Calculated properties

[PBE] TiSiC2 in No. 156, (11-20) slab, slab thickness = 4.9 Å: mean nearest-neighbour distance = 1.874 Å, film thickness t from the outermost nuclear positions = 3.467 Å, minimum nearest-neighbour distance = 1.797 Å
[PBEsol] Ca3SnH2 in No. 63: heat of formation = -0.7 eV atom⁻¹
[PBEsol] SnSi2Ge3 in No. 156, (11-20) slab, d_slab = 6.1 Å, hydrogen termination: IP = 4.7 eV
[PBEsol] GaAlNAs in No. 156, (11-20) slab, slab thickness = 7.1 Å: E_surf = 0.2 J/m^2
[PBE] InP, (110) film, about 8 Å thick: vacuum work function = 4.7 eV
[HSE06@PBE] ZnPS3 in No. 12: calculated smallest direct gap = 3.515 eV
[HSE06] GaS in No. 166, two-dimensional crystal, 1-layer: electron affinity = 3.4 eV
[LDA (VWN)] LiPd in P-6m2, (11-20) surface, 9.6 Å film (remark: doubtful): average DOS within approximately ±0.2 eV of the Fermi level = 0.397 states/eV per atom
[PBEsol] Ga2NAs in No. 160: average DOS within approximately ±0.4 eV of the Fermi level = 0.137 states/eV per atom
[PBE0@PBE] SiSe2 in I-42d, (110) surface, 8.0 Å film: electron affinity = 3.7 eV
[PBE+D3(BJ)] InS in No. 160, neutral interstitial fluorine, 28 atoms per supercell: greatest distance moved by any host atom = 0.041 Å
[PBE] Zr3VN4 in P4/mmm, Ta substituting for V, 1 in 4 (remark: doubtful): total magnetization of the cell = 1.677 Bohr magnetons
[PBE] AgCuBr2 in No. 160, (11-20) slab, slab thickness = 6.3 Å: electron affinity = 3.9 eV
[r2SCAN] SnSi7C8 in Pm: unit cell dimension a = 5.441 Å, lattice constant b = 3.136 Å, cell length c = 10.29 Å
[PBEsol] TiMo3C2N2 in No. 164, germanium-for-carbon substitution, 1-in-8 replacement: unit cell dimension a = 2.902 Å, cell length c = 11.37 Å, average nearest-neighbor distance at the 6-coordinate dopant site = 2.346 Å, volumetric strain based on volume per atom = 3.565 %
[LAK] Pb2SeTe in No. 166, (11-20) slab, slab thickness = 9.0 Å: calculated smallest direct gap = 1.401 eV [experiment: bulk PbSe0.5Te0.5 (alloy, Fm-3m): band gap 0.3 eV (300 K, optical gap)]
[r2SCAN+D3(BJ)] zinc blende AlP, (110) slab, slab thickness = 7.7 Å: IP = 6.1 eV
[PBEsol] PtSeTe in No. 8, (010) slab, slab thickness = 5.9 Å: mean nearest-neighbour distance = 2.509 Å, film thickness t from the outermost nuclear positions = 3.937 Å, minimum nearest-neighbour distance = 2.407 Å
[rVV10] GeSb2Se2Te2, phosphorus-for-tellurium substitution (site 1 of 2) in a sheet, 1-in-8 replacement: unit cell dimension a = 4.134 Å, distance between the outermost atomic planes = 11.04 Å, average nearest-neighbor distance at the 3-coordinate dopant site = 2.677 Å, relative variation of the area per atom = -2.179 %
[HSE06@PBE] InGaN2 in No. 26, (010) slab, slab thickness = 17.7 Å: calculated smallest direct gap = 1.276 eV [experiment: In0.5Ga0.5N (alloy, wurtzite, P63mc): band gap 1.75 eV (film, 295 K, optical absorption)]
[PBE] Li2HfWO6 in No. 146, neutral antisite tungsten on the lithium sublattice (3-fold site), 40 atoms per supercell: total magnetization of the cell = 1 Bohr magnetons, largest atomic spin magnetic moment = 0.444 Bohr magnetons
[PBE] AlBSb2 in No. 160: average DOS within approximately ±0.4 eV of the Fermi level = 0.085 states/eV per atom
[PW91] MgZn3S2Se2 in No. 156, (11-20) slab, slab thickness = 10.0 Å (remark: doubtful: it includes the strain energy of another functional's geometry): E_surf = 0.4 J/m^2
[PBE+D3(BJ)] VMoS2Se2 in No. 187: unit cell dimension a = 3.208 Å, cell length c = 12.24 Å
[PBEsol] PdAu in No. 10, (001) slab, slab thickness = 18.4 Å (remark: doubtful): average DOS within approximately ±0.2 eV of the Fermi level = 0.746 states/eV per atom
[PBE] In in No. 64: calculated energy gap = 0.0 eV [experiment: In (I4/mmm): band gap 0 eV (a metal, no gap)]
[MACE-MPA-0 (machine-learned potential)] SrPbZrRuO6 in I-4: volume = 14 A^3/atom
[PBE] TaW2NbC3 in No. 8: average DOS within approximately ±0.4 eV of the Fermi level = 0.392 states/eV per atom, energy of mixing ΔE_mix (reference states: Ta3NbC3 and W3NbC3, both in space group R3m) = 9.968 meV atom⁻¹
[PBEsol] HfTa2Ge2Si4 in No. 21, (001) slab, slab thickness = 6.7 Å: average DOS within approximately ±0.2 eV of the Fermi level = 0.870 states/eV per atom
[PET-OMAD-S (machine-learned potential)] TaNbP2 in No. 44, neutral antisite niobium on the tantalum sublattice, supercell size: 32 atoms, reference: pure elements: formation energy = -0.2 eV
[r2SCAN] SiGeC2 in P-4m2, neutral Ge-on-C antisite (next to 2 Ge and 2 Si), 32-atom cell: average outward breathing displacement of the defect's nearest neighbours = 0.240 Å, greatest distance moved by any host atom = 0.247 Å
[PBE] greenockite (CdS), aluminum-for-cadmium substitution, -0.8% biaxial strain in the (0001) plane, 1/18 doping: unit cell dimension a = 4.167 Å, cell length c = 6.876 Å, average nearest-neighbor distance at the 4-coordinate dopant site = 2.313 Å, volumetric strain based on volume per atom = -0.106 %